Calculated properties

Task: estimate the r²SCAN result for the 121Sb Mössbauer resonance in tetragonal Pd₆SnSbTe in I4mm, tetragonal.
Answer: Sb isomer shift relative to InSb -0.16 mm/s, electric quadrupole interaction parameter eQV_zz for antimony 8.23 mm/s, main component Vzz of the EFG tensor at Sb -18.8 ×10²¹ V/m² and antimony electric field gradient (EFG) asymmetry parameter 0.00

Q: What does r²SCAN give for Gd₂Zr₂O₇ pyrochlore?
A: The G is 95.2 GPa, the Young's modulus E is 242 GPa, the Poisson's ratio ν is 0.27, the ρ is 6.85 g/cm^3, the bulk modulus −V(∂P/∂V) is 177 GPa and the universal anisotropy factor AU is 0.01.
Measurements on it find a shear modulus of 92 GPa (ultrasonic pulse-echo), a Young's modulus of 236 GPa (ultrasonic pulse-echo), a Poisson's ratio of 0.276 (powder) and a bulk modulus of 156 GPa (powder).

Task: estimate the r²SCAN+rVV10 result for Ag2GaSbSe4 in I-4.
Answer: electron band mass 0.55 m_0

Task: estimate the r²SCAN result for cubic ZrTaNbIr in F-43m, cubic.
Answer: position of the reflectivity dip 620 nm and dip reflectance 57 %